{"compound": "NaCuMnSe2", "space_group": "P3m1, no. 156", "method": "HSE06 hybrid DFT", "calculated minimum direct band gap [eV]": 1.84}
{"compound": "CaTe3O8", "space_group": "C2/c, no. 15", "experiment": "density = 5.699 g/cm³ (carlfriesite, calculated from cell, X-ray)", "method": "HSE06 hybrid DFT", "calculated minimum direct band gap [eV]": 3.95, "calculated E_g^SOC [eV]": 3.86, "mass density [g/cm^3]": 5.59, "energy relative to competing phases [meV/atom]": -9}
{"compound": "Cu2SiSe3", "space_group": "Cc, no. 9", "method": "HSE06 hybrid DFT", "calculated minimum direct band gap [eV]": 1.46, "calculated E_g^SOC [eV]": 1.42}
{"compound": "Cd2BeO3", "space_group": "Cmc21", "method": "r2SCANh", "calculated minimum direct band gap [eV]": 2.22, "calculated E_g^SOC [eV]": 1.96, "mass density [g/cm^3]": 6.52, "energy relative to competing phases [meV/atom]": 83}
{"compound": "Ca3Sn2O7", "space_group": "Cmc21, no. 36", "method": "HSE06 hybrid DFT", "calculated minimum direct band gap [eV]": 4.52, "mass density [g/cm^3]": 5.00, "energy relative to competing phases [meV/atom]": 22}
{"compound": "Sc2O3", "space_group": "R-3, no. 148", "experiment": "Sc2O3 (Ia-3): optical gap = 5.65 eV (polycrystal, Tauc analysis of the UV absorption edge)", "method": "HSE06 hybrid DFT", "calculated minimum direct band gap [eV]": 6.09}
{"compound": "CsAlO2", "space_group": "Fd-3m, no. 227", "method": "GGA-PBEsol", "calculated minimum direct band gap [eV]": 4.40}
{"compound": "SmTiO3Cl", "space_group": "C2/m, no. 12", "method": "HSE06 hybrid DFT", "remark": "4f levels left out", "calculated minimum direct band gap [eV]": 5.00}
{"compound": "BaSn3S4", "space_group": "Pm, no. 6", "method": "HSE06 hybrid DFT", "calculated minimum direct band gap [eV]": 1.27}
{"compound": "dolomite-type SrMg(CO3)2", "method": "HSE06 hybrid DFT", "calculated minimum direct band gap [eV]": 7.27}
{"compound": "Th2(CN2)N2", "space_group": "P-3m1, no. 164", "method": "r2SCAN meta-GGA", "calculated minimum direct band gap [eV]": 2.44}
{"compound": "Mn3Nb6O11", "space_group": "P-3m1, no. 164", "method": "r2SCAN+U", "calculated minimum direct band gap [eV]": 0.97}
{"compound": "chalcopyrite AgAlSe2", "experiment": "band gap = 2.55 eV (chalcopyrite)", "method": "r2SCAN meta-GGA", "calculated minimum direct band gap [eV]": 1.79}
{"compound": "BiBr2F", "space_group": "Immm, no. 71", "method": "HSE06 hybrid DFT", "calculated minimum direct band gap [eV]": 3.64}
{"compound": "SrAlSiN3", "space_group": "Cc", "method": "HSE06 hybrid DFT", "calculated minimum direct band gap [eV]": 4.73}
{"compound": "C40 CrSi2", "space_group": "P6222, no. 180", "experiment": "smallest direct gap = 0.67 eV (optical absorption)", "method": "HSE06 hybrid DFT", "calculated minimum direct band gap [eV]": 1.61}
{"compound": "α-PbBiVO5", "method": "HSE06 hybrid DFT", "calculated minimum direct band gap [eV]": 4.06}
{"compound": "BaTa2O6", "space_group": "P-31m, no. 162", "experiment": "BaTa2O6 (tetragonal, P4/mbm): band gap = 3.8 eV", "method": "HSE06 hybrid DFT", "calculated minimum direct band gap [eV]": 6.13}
{"compound": "orthorhombic CaMoO3", "experiment": "density = 5.171 g/cm³ (perovskite type, X-ray cell volume)", "method": "HSE06 hybrid DFT", "calculated minimum direct band gap [eV]": 1.39, "mass density [g/cm^3]": 5.17, "energy relative to competing phases [meV/atom]": 27}
{"compound": "SrLaTa2O3N3", "space_group": "Pc, no. 7", "method": "HSE06 hybrid DFT", "calculated minimum direct band gap [eV]": 2.09, "calculated E_g^SOC [eV]": 2.03}
{"compound": "double perovskite Sr2NdBiO6", "method": "HSE06 hybrid DFT", "remark": "4f levels left out", "calculated minimum direct band gap [eV]": 3.96}
{"compound": "InS", "space_group": "Pnnm, no. 58", "experiment": "smallest direct gap = 2.58 eV (orthorhombic, single crystal, 10 K, optical absorption), band gap = 1.9 eV (orthorhombic), density = 5.2 g/cm³ (orthorhombic, 298 K)", "method": "HSE06 hybrid DFT", "calculated minimum direct band gap [eV]": 2.65, "calculated E_g^SOC [eV]": 2.53, "mass density [g/cm^3]": 4.77, "energy relative to competing phases [meV/atom]": 18}
{"compound": "K2Mn3F8", "space_group": "C2/m, no. 12", "method": "r2SCAN+U", "calculated minimum direct band gap [eV]": 3.38}
{"compound": "VSi23O48", "space_group": "P1", "method": "HSE06 hybrid DFT", "calculated minimum direct band gap [eV]": 3.10}
{"compound": "Sr4Ta2O9", "space_group": "P-3c1", "method": "HSE06 hybrid DFT", "calculated minimum direct band gap [eV]": 5.82}
{"compound": "CdIn2GeN4", "space_group": "I-42m, no. 121", "method": "HSE06 hybrid DFT", "calculated minimum direct band gap [eV]": 1.14, "calculated E_g^SOC [eV]": 1.14}
{"compound": "KYTe2", "space_group": "R-3m", "method": "r2SCANh", "calculated minimum direct band gap [eV]": 3.12, "calculated E_g^SOC [eV]": 1.87, "mass density [g/cm^3]": 4.47}
{"compound": "SrCr10O15", "space_group": "Cmce, no. 64", "method": "r2SCAN+U", "calculated minimum direct band gap [eV]": 0.30}
{"compound": "PtTe7Se32", "space_group": "P1, no. 1", "method": "HSE06 hybrid DFT", "calculated minimum direct band gap [eV]": 0.89}
{"compound": "KInBr3", "space_group": "P-3, no. 147", "method": "HSE06 hybrid DFT", "calculated minimum direct band gap [eV]": 3.38, "calculated E_g^SOC [eV]": 3.30}
{"compound": "Cs2Pd3Se4", "space_group": "Fmmm", "method": "HSE06 hybrid DFT", "calculated minimum direct band gap [eV]": 2.14, "calculated E_g^SOC [eV]": 1.83}
{"compound": "Hg2OBr2", "space_group": "P-1", "method": "HSE06 hybrid DFT", "calculated minimum direct band gap [eV]": 3.39, "calculated E_g^SOC [eV]": 3.25, "mass density [g/cm^3]": 6.09, "energy relative to competing phases [meV/atom]": 15}